First-principles data

compound & space group & system & expt. & theory & remark & result \\
\hline
ordered Cd₀.₂Hg₀.₆Zn₀.₂S & R3m & - & - & HSE06 hybrid DFT & - & volume per atom 24.6 A^3/atom \\
Ti₄Si₃Pt & Cmmm & - & - & DFT (PBEsol) & doubtful: it relaxed to a cell whose proportions differ from the given one's by over 8% & phonon-limited basal-plane resistivity at 300 K 31.45 μΩ-cm; phonon contribution to the c-axis resistivity at 300 K 35.65 μΩ-cm; electron-phonon mass enhancement parameter λ 0.458; electronic mean free path at T = 300 K 3.970 nm \\
ScAgGa₂ & Fm3̄m & - & - & HSE06 hybrid DFT & - & calculated band gap 0.00 eV \\
ZrRuTe & F4̄3m & - & - & r2SCAN meta-GGA & - & E_form -0.83 eV per atom \\
orthorhombic magnesium silicon nitride & Pna2₁ & +1.5% (100) biaxial strain & - & DFT (PBEsol) & - & lowest zone-center optical phonon frequency (negative if imaginary) 209.0 cm^-1; average electronic part of the relative permittivity 4.463; n∞ (orientational average) 2.113 \\
Mg₃Y₃IrSi₂ & P6̄2m & - & - & HSE12s & - & calculated band gap 0.00 eV \\
Cs2RbRhCl6 & Fm-3m & - & - & DFT-LDA & - & volume per atom 28.7 A^3/atom \\
Ga3P2Sb & Cm & - & Ga3P2Sb (alloy, F-43m): band gap 1.65 eV (film) & HISS+SOC & - & calculated band gap 0.87 eV \\
HfSi3C4 & R3m & - & - & r2SCAN meta-GGA & - & average electron effective mass 0.75 m_e \\
Zr₂AgAl & P4/mmm & - & - & AM05 & - & average DOS within approximately ±0.2 eV of the Fermi level 0.794 states/eV per atom; average vF 3.635 10⁵ m/s \\
rock-salt lead selenide & - & -2.4% [111] uniaxial strain & unstrained PbSe (NaCl type, Fm-3m): zone-centre TO phonon 44 cm⁻¹ (77 K) & r2SCAN meta-GGA & without LO-TO splitting & top zone-centre optical mode 46 cm^-1 \\
YCo₂Ni₂Sn & Cmmm & - & - & DFT (PBEsol) & - & E_form -0.25 eV per atom \\
Sb₃Se₂ & R3̄m & -1.2% (0001) biaxial strain & - & HSE06 hybrid DFT & - & lowest zone-center optical phonon frequency (negative if imaginary) 32.76 cm^-1 \\
ordered SrS₀.₅Te₀.₅ & P4/mmm & - & - & PET-OMat-S (machine-learned potential) & - & volume per atom 33.3 A^3/atom \\
YClBr₂ & C2/m & - & - & DFT-LDA & - & lowest zone-center optical phonon frequency (negative if imaginary) 38.83 cm^-1; average electronic part of the relative permittivity 3.522; n∞ (orientational average) 1.877 \\
TiTaNbIr & F4̄3m & -1% (001) biaxial strain & - & PET-MAD-S 1.6 (machine-learned potential) & - & lowest zone-center optical phonon frequency (negative if imaginary) 128.5 cm^-1 \\
Pt₃SSe₂Te₃ & P3m1 & +1% [11̄00] uniaxial strain & - & r2SCAN+D3(BJ) & - & average DOS within approximately ±0.2 eV of the Fermi level 0.285 states/eV per atom; strain energy Es 0.861 meV/atom; axial stress under uniaxial loading (tensile positive) 1.124 GPa \\
ordered In₀.₆Al₀.₄P₀.₄As₀.₆ & Imm2 & - & - & BLYP & - & volume per atom 27.5 A^3/atom \\
Bi₄As₂Se₃ & P3̄m1 & - & - & HSE06+D3 & - & volume per atom 27.9 A^3/atom \\
VPd & Pmma & - & - & HISS & - & average DOS within approximately ±0.2 eV of the Fermi level 0.824 states/eV per atom; average vF 4.393 10⁵ m/s \\
YScGa₂N₄ & P4mm & - & - & r2SCAN meta-GGA & - & calculated minimum direct band gap 0.910 eV \\
Ca₃MoO₆ & R3̄ & - & - & PET-OMat-S (machine-learned potential) & - & volume per atom 14.2 A^3/atom \\
ordered CdSiP₁.₅Sb₀.₅ & C2 & - & - & r2SCAN meta-GGA & without LO-TO splitting & top zone-centre optical mode 465 cm^-1 \\
NaBaNb₂O₆ & P4/mmm & - & - & SevenNet-0 (machine-learned potential) & - & elastic stiffness constant C44 67.11 GPa; VRH Poisson's ratio 0.287; polycrystalline P-wave velocity 7.215 km s⁻¹; aggregate shear-wave velocity VS 3.941 km s⁻¹; θD^el 547.8 K \\